Computed values

At the GW (G0W0@r2SCAN) level, Ga3AlP4 in P-43m (start: r²SCAN) shows a theoretical energy gap of 2.47 eV.
According to G0W0@r2SCAN, Ir₃Si₅ in P2₁/c, No. 14 has a theoretical Eg,dir − Eg (G0W0, no excitonic effects) of 0.02 eV.
According to r2SCAN meta-GGA, barium manganese arsenide (BaMn₂As₂) in I4/mmm, No. 139 has a theoretical direct band gap of 0.79 eV.
Experiment gives NdCrO3 (Pnma) an optical gap of 3.1 eV (at room temperature, from a Tauc plot of absorption, on a polycrystal). At the HSE06 hybrid DFT level, orthorhombic neodymium chromite (remark: 4f levels left out) shows a theoretical energy gap of 4.40 eV.
According to r2SCAN meta-GGA, a (110) slab of TiAl3-type TaGa₃ has a work function Φ of 4.00 eV.
As measured, SrBi2Ta2O9 (Cmc21) has a density of 8.785 g/cm³ (orthorhombic layered perovskite, theoretical density from lattice constants). According to r2SCAN meta-GGA, Aurivillius-phase SBT in Cmc2₁, No. 36 has a density of 8.66 g/cm^3, a ΔE vs. competing phases of -19 meV atom⁻¹ and a cohesive energy of 6.02 eV atom⁻¹.
At the r2SCAN+rVV10 level, Hf₃Zr₉O₄ in R32, No. 155 shows a V/N of 17.6 A^3/atom.
At the r2SCAN meta-GGA level, MgAg₃In₃ in R-3, No. 148 shows a density of 7.40 g/cm^3, a ΔE vs. competing phases of 26 meV atom⁻¹, a cohesive energy of 2.59 eV atom⁻¹ and an electronic DOS g(EF) of 0.24 per eV per atom.
Experiment gives MgF2 (P42/mnm) a band gap of 12.4 eV (reflectance). According to HSE06 hybrid DFT, magnesium fluoride (MgF₂) in Pa-3, No. 205 has a theoretical direct band gap of 9.39 eV.
At the r2SCAN meta-GGA level, LiHoO₂ in P2₁/c, No. 14 shows a formation energy from the elements of -3.21 eV atom⁻¹.
According to r2SCAN meta-GGA, Y₈MnNi₈Bi₇ in F-43m, No. 216 has a V/N of 22.3 A^3/atom.
According to HSE06 hybrid DFT, strontium metaborate (SrB₂O₄) in Pbcn, No. 60 has a theoretical direct band gap of 6.94 eV and a theoretical energy gap including spin-orbit interaction of 6.84 eV.